DFT results

ZrMo2N3 in P63/mcm by DFT-r2SCAN => lattice constant a 5.070 Å, lattice constant c 5.764 Å
HfTiMoCo in F-43m, (110) surface plane, 6.6 Å thick film by HSEsol (remark: doubtful: it includes the strain energy of another functional's geometry) => surface energy 2.81 J/m2
ScNiNO in Pmmm by DFT-r2SCAN => lattice constant a 3.102 Å, lattice constant b 3.104 Å, lattice constant c 4.241 Å
CoNi3Cu2Al6 in Amm2, neutral Ni vacancy (site 1 of 3), 24-atom cell by MS-PBEl => density of states within about 0.4 eV of the Fermi level 0.381 states/eV per atom
VW2 in I4/mmm by r2SCAN+rVV10 => density of states within about 0.4 eV of the Fermi level 0.501 states/eV per atom
SrCa4MgO6 in C2/m by DFT-r2SCAN => volume 13.7 Å³/atom
DyPtGa in Pnma, (001) surface, 3.8 Å film by DFT-PBEsol => surface energy 1.29 J/m2
NdRh2B2C in I4/mmm, (100) surface plane, 3.8 Å thick film by PBEsol+SOC => surface energy 2.03 J/m2
Mg3RhGa2 in Immm, (010) surface, 8.8 Å film by HISS => work function 4.22 eV
In2ZrI6 in R-3 by rVV10 => volume 40.6 Å³/atom
TiSi2C3 in P3m1, (11-20) surface plane, 7.8 Å thick film by vdW-DF3-opt1 => electron affinity 4.20 eV
BaNiSnGe2 in I4mm, (100) surface plane, 9.1 Å thick film by DFT (LDA) => work function 3.69 eV
rock-salt ZrN by PET-OMat-S (machine-learned potential) => volume 12.1 Å³/atom; vs measured: volume = 11.99 Å³/atom (diffraction)
ordered Zr0.5Ti0.5Se2 in P2/m by DFT-r2SCAN => density of states within about 0.4 eV of the Fermi level 0.179 states/eV per atom
Ti2Cr2CN3 in R-3m by DFT-PBEsol => volume 8.8 Å³/atom
Cd5HgS2Te4 in P3m1, As substituting for Te (site 4 of 4), 1 in 12 by N12 => calculated gap between filled and empty levels 0.000 eV